Within DFT (r2SCAN), CuIMgP (Pmm2) is found to have a formation energy per atom of -0.37 eV per atom. Within WC, MnFe (C2/m) is found to have an electronic DOS in a window of about ±0.2 eV centered on the Fermi energy of 1.150 states/eV per atom and a Fermi-surface average of v_F of 3.220 10⁵ m/s. Ge2Te3 (P-31m) (+0.5% uniaxial strain along [0001]) was studied in hybrid DFT (HSE06), where its electronic DOS in a window of about ±0.2 eV centered on the Fermi energy equals 0.305 states/eV per atom. Pd5Re (Cmmm) was studied in optPBE-vdW, where its cell volume per atom equals 15.3 Å3/atom. CuO6SrTe (P-31c) (+1.6% biaxial strain in the (0001) plane) was studied in DFT (r2SCAN), where its perpendicular strain ε_⊥ along the (0001) normal equals -1.527 %. Li6SrZn4 (P-6m2) was studied in DFT (r2SCAN), where its B_0 equals 27 GPa. Sr4Ga3Si (Pmm2) was studied in optPBE-vdW, where its cell volume per atom equals 30.6 Å3/atom. As2Ga4NP (Pmm2) was studied in DFT-PBEsol, where its computed VBM–CBM gap equals 0.00 eV. Within DFT-PBEsol, Mo2Pt2Ta3Ti (I4mm) is found to have an electronic DOS in a window of about ±0.2 eV centered on the Fermi energy of 0.737 states/eV per atom. Within hybrid DFT (HSE06), CrO12W3 (I4mm) (on the lattice of W3MoO12) is found to have a computed VBM–CBM gap of 0.51 eV. Within HSE06+D3, Cl4Sb4Se3Te (P3m1) is found to have a cell volume per atom of 30.1 Å3/atom. GaNbO4 (C2/m) (+1.5% uniaxial strain along [100], other dimensions held) was studied in DFT (r2SCAN), where its effective mass of electrons equals 1.87 m_0. Within MACE-MPA-0 (machine-learned potential), FeNi6Sn (P4/mmm) is found to have a Hill-averaged shear modulus G_H of 87.34 GPa, a modulus of elasticity (Hill average) of 226.8 GPa, an elastic modulus C11 of 268.0 GPa, an elastic modulus C12 of 144.4 GPa, an elastic modulus C13 of 150.4 GPa and an elastic modulus C33 of 259.6 GPa. AlCuV (I4mm) was studied in DFT (LDA) (remark: doubtful: it includes the strain energy of another functional's geometry), where its formation energy per atom equals -0.14 eV per atom. Within DFT-PBEsol, As2Ga2Sr (R-3m) is found to have a cell volume per atom of 24.0 Å3/atom. O5TaV (P-1) was studied in DFT-PBEsol, where its a-axis lattice constant equals 4.764 angstrom, its lattice parameter b equals 5.392 angstrom, its lattice constant c equals 6.549 angstrom, its crystal density equals 6.706 g/cm^3 and its mean distance to the closest neighbouring atom equals 1.801 angstrom. Within DFT (r2SCAN), Cr3ReSn4W4 (Amm2) is found to have a cell volume per atom of 17.4 Å3/atom. Within SOGGA11, Ag8In (I4/mmm) (remark: doubtful) is found to have an electronic DOS in a window of about ±0.2 eV centered on the Fermi energy of 0.319 states/eV per atom. As measured, C16H14IN3O2 (P1) has a = 4.119, b = 7.3, c = 13.126 Å (293 K, X-ray diffraction, on the paper's own axes). C16H14IN3O2 (P1) was studied in r2SCAN+D3(BJ), where its a-axis lattice constant equals 4.020 angstrom, its lattice parameter b equals 7.231 angstrom, its lattice constant c equals 12.89 angstrom, its crystal density equals 1.813 g/cm^3 and its mean distance to the closest neighbouring atom equals 1.193 angstrom. Co2Ni2RuSi10 (R3m) was studied in r2SCAN+rVV10, where its electronic DOS in a window of about ±0.4 eV centered on the Fermi energy equals 0.253 states/eV per atom. Within DFT-PBEsol, FeV2 (I4/mmm) (on the lattice of V2Ru) is found to have a net magnetization of 0.13 μ_B/atom. BaFLaSe2 (P4/nmm) was studied in hybrid DFT (HSE06), where its formation energy per atom equals -2.77 eV per atom. Within hybrid DFT (HSE06), Co3Ni (P4/mmm) is found to have a computed VBM–CBM gap of 0.00 eV. Within DFT-PBEsol, AgBa2F2LiTe2 (P-4m2) (+4.5% shear strain between [001] and [100]) is found to have an optical transition energy (median) of 4.784 eV, a strain-induced change in total energy of 4.437 meV per atom and a τ of 1.330 GPa. Within DFT-PBEsol, ZnSnSb2 (I-42d) (+1.5% uniaxial strain along [100]) is found to have a cell volume per atom of 31.2 Å3/atom. Within MS0, MgPt2Al (P4/mmm) (-0.5% uniaxial strain along [001]) is found to have a cell volume per atom of 14.7 Å3/atom. Within DFT-PBEsol, IrNi7 (Fm-3m) is found to have an a-axis lattice constant of 7.053 angstrom, a crystal density of 11.42 g/cm^3 and a mean distance to the closest neighbouring atom of 2.494 angstrom. AlBaBr6 (Fm-3m) was studied in MS-B86bl, where its cell volume per atom equals 47.4 Å3/atom. UCo5Si3 (P4/mmm) (+2.25% biaxial strain in the (001) plane, other dimensions held) was studied in DFT (r2SCAN) (remark: doubtful), where its electronic DOS in a window of about ±0.2 eV centered on the Fermi energy equals 0.486 states/eV per atom, its spin polarisation near the Fermi level equals -4.77 %, its maximum atom-resolved spin moment equals 2.277 Bohr magnetons, its strain-induced change in total energy equals 15.05 meV per atom and its average in-plane stress (tensile positive) equals 7.995 GPa. Hf4Se5SnTe5 (P3m1) was studied in PET-MAD-S 1.6 (machine-learned potential) (remark: doubtful: it includes the strain energy of another functional's geometry), where its formation energy per atom equals -1.06 eV per atom. Co2CsSe2 (I4/mmm) was studied in MS-PBEl (remark: doubtful: it relaxed to a cell whose proportions differ from the given one's by over 8%), where its net magnetization equals 0.96 μ_B/atom. Mo3Se7TeV (P3m1) was studied in DFT (LDA) (remark: doubtful: it includes the strain energy of another functional's geometry), where its formation energy per atom equals -0.65 eV per atom.